## Ta3RuC2 in P63/mmc
MACE-MPA-0 (machine-learned potential) results
average volume per atom: 13.0 Å³ per atom

## Ge2SbGaTe5 in P3m1, no. 156, under biaxial strain of +0.8% in the (0001) plane
LDA results
average volume per atom: 26.5 Å³ per atom

## 3R-ScCuO2, under uniaxial strain of -1.2% in the [0001] direction
PBE results
average volume per atom: 13.0 Å³ per atom
experimental value: unstrained ScCuO2 (R-3m): volume = 12.75 Å³/atom (diffraction)

## Ti3B2Si in P63/mmc, no. 194, under biaxial strain of +0.8% in the (0001) plane
CHGNet 0.3.0 (machine-learned potential) results
average volume per atom: 13.2 Å³ per atom

## TiBiRu2O6 in R3, no. 146
PBE results
average volume per atom: 12.1 Å³ per atom

## fcc Ir, under biaxial strain of +1.5% in the (111) plane
LDA results
average volume per atom: 14.3 Å³ per atom
experimental value: unstrained Ir (Fm-3m): volume = 14.15 Å³/atom (diffraction)

## MnRuAs in P-62m, no. 189, under 6 GPa
PBEsol results
average volume per atom: 13.8 Å³ per atom
experimental value: MnRuAs (P-62m) at ambient pressure: volume = 14.76 Å³/atom (diffraction)

## TiC in P3m1, no. 156
rVV10 results
average volume per atom: 11.4 Å³ per atom
experimental value: TiC (Fm-3m): volume = 10.13 Å³/atom (diffraction)

## Ga7P2As5 in R3m
PBE results
average volume per atom: 22.9 Å³ per atom

## Ti3IrSi4 in Pm, -0.75% uniaxial strain along [100]
r2SCAN results
average volume per atom: 14.3 Å³ per atom

## Zr3SiO8 in P2/m, no. 10
MACE-MPA-0 (machine-learned potential) results
average volume per atom: 12.0 Å³ per atom

## Ag in R-3m, -1.5% uniaxial strain along [1-100]
EAM (force field) results
average volume per atom: 17.0 Å³ per atom
experimental value: unstrained Ag (Fm-3m): volume = 16.87 Å³/atom (diffraction)